Computed values

| crystal | space group | case | experimental value | method | volume per atom [Å³ per atom] |
|---|---|---|---|---|---|
| MgO2Zn | Pmc2_1, no. 26 | +1.6% uniaxial strain along [100] | - | GGA-PBEsol | 12 |
| rutile GeO2 | P42/mnm | -1.5% uniaxial strain along [001] | unstrained GeO2 (P42/mnm): volume = 9.26 Å³/atom (diffraction) | PET-OMAD-S (machine-learned potential) | 9 |
| Cs2HgSe2 | Pbam, no. 55 | - | volume = 39.83 Å³/atom (100 K, diffraction) | GGA-PBEsol | 40 |
| Nb5P6 | P6_3/mcm, no. 193 | - | - | GGA-PBE | 17 |
| Co3Fe2Ni3 | P4mm, no. 99 | +1% uniaxial strain along [001] | - | MACE-MPA-0 (machine-learned potential) | 11 |
| GaInK2Se4 | I-42m, no. 121 | - | - | MACE-MPA-0 (machine-learned potential) | 29 |
| AlCu2InS4 | I-4, no. 82 | - | - | BLYP+D3 | 20 |
| MoNb2W2 | C2/m, no. 12 | -2% biaxial strain in the (001) plane | - | PET-OMAD-S (machine-learned potential) | 16 |